Computed values

r2SCAN+D3(BJ) run on ReMoS3Te [#156], at 1.5 GPa finished: volume per atom = 18.6 A^3/atom
GGA-PBEsol run on Al3AsSb2 [#156] finished: wavenumber of the lowest-lying optical phonon at the Brillouin zone centre (negative if imaginary) = 44.60 cm^-1, average lattice thermal conductivity at room temperature = 27.24 W/mK, c-axis κ_lat at room temperature = 24.24 W/mK, orientation-averaged phonon thermal conductivity at room temperature for isotopically pure material = 27.66 W/mK
PET-MAD-S 1.6 (machine-learned potential) run on TaNbMoSi6 [#3] finished: G_VRH = 146.8 GPa, E_Hill = 344.9 GPa, νH = 0.175, aggregate compressional wave velocity VP = 7.238 km s⁻¹, speed of sound (shear waves, polycrystal) = 4.542 km s⁻¹, elastic Debye temperature θD = 618.4 K
GGA-PBEsol run on MgCdPbZnSe4 [I-4], -1% uniaxial strain along [110] finished: E_strain = 0.116 meV/atom, uniaxial normal stress (compression negative) = -0.133 GPa
HISS+SOC run on YScOSe2 [#129] finished: calculated min. direct gap = 0.833 eV
r2SCAN+SOC run on NaHgSbS4 [#82] finished: enthalpy of formation = -0.45 eV/atom
GGA-PBEsol run on NaGaS2 [#140] finished: volume per atom = 21.5 A^3/atom
GGA-PBEsol run on MgPt2Ga [#139] finished: stiffness matrix element C13 = 135.1 GPa, stiffness matrix element C33 = 229.7 GPa, stiffness matrix element C44 = 76.78 GPa, Drude ħω_p (rms average over x, y and z) = 6.867 eV, ħω_p,ab = 5.265 eV, unscreened plasma frequency along c = 9.275 eV
r2SCAN+SOC run on ZnHg3S3Te [Pmn21] finished: enthalpy of formation = -0.38 eV/atom
MACE-MPA-0 (machine-learned potential) run on Ba3CaP4As4 [Cm] (remark: doubtful: it relaxed to a cell whose proportions differ from the given one's by over 8%) finished: speed of sound (shear waves, polycrystal) = 1.961 km s⁻¹, elastic Debye temperature θD = 217.9 K
GGA-PBEsol run on Ag2InGaSe4 [I-4] (remark: doubtful: the gap is so narrow that the bands may be crossed or inverted) finished: calculated VBM–CBM gap = 0.05 eV [experiment: AgGa0.5In0.5Se2 (alloy, I-42d): band gap = 1.4 eV (optical transmission edge)]
r²SCAN run on TlSbF6 [R-3m], +4.5% shear strain between [1-100] and [11-20] finished: calculated VBM–CBM gap = 4.88 eV
r²SCAN run on ZrRuFeSn [F-43m], +2.4% uniaxial strain along [110] (remark: without LO-TO splitting) finished: maximum zone-center phonon frequency (no LO-TO splitting) = 230 cm^-1
HSEsol run on Sc3GaAlN5 [#160], +3% uniaxial strain along [0001], other dimensions held finished: calculated VBM–CBM gap = 3.18 eV
GGA-PBEsol run on SrMgO2 [#129] finished: wavenumber of the lowest-lying optical phonon at the Brillouin zone centre (negative if imaginary) = 66.12 cm^-1, direction-averaged optical dielectric constant = 3.666, isotropically averaged refractive index n(λ → ∞) = 1.915, optical birefringence (extraordinary minus ordinary) = 0.072
r2SCAN+SOC run on TiRuNiAl [F-43m] finished: density of electronic states g(E) within roughly 0.2 eV on either side of the Fermi level = 0.713 states/eV per atom
GGA-PBEsol run on SnPb4S2Te3 [#8] finished: volume per atom = 29.6 A^3/atom
N12 run on IrNiCuAl [F-43m] finished: wavenumber of the lowest-lying optical phonon at the Brillouin zone centre (negative if imaginary) = 173.5 cm^-1
r²SCAN run on RaSnO3 [#221] (remark: doubtful: two programs disagree under PBEsol) finished: total (electronic + ionic) dielectric constant = 17.0
PET-MAD-S 1.6 (machine-learned potential) run on 2H-CuAlO2 [#194], at 12 GPa finished: volume per atom = 9.3 A^3/atom [experiment: CuAlO2 (P63/mmc) at ambient pressure: volume = 9.99 Å³/atom (diffraction)]
optB88-vdW run on LaAgTe2 [#19] (remark: doubtful: it includes the strain energy of another functional's geometry) finished: enthalpy of formation = -1.01 eV/atom
MS-PBEl run on Ni6Zn2C [Fm-3m] finished: density of electronic states g(E) within roughly 0.2 eV on either side of the Fermi level = 0.217 states/eV per atom
HSEsol+SOC run on La2NiZnB [#123] finished: volume per atom = 21.9 A^3/atom
LDA run on Ca4Cu4SbAs3 [I4mm] finished: density of electronic states g(E) within roughly 0.4 eV on either side of the Fermi level = 0.139 states/eV per atom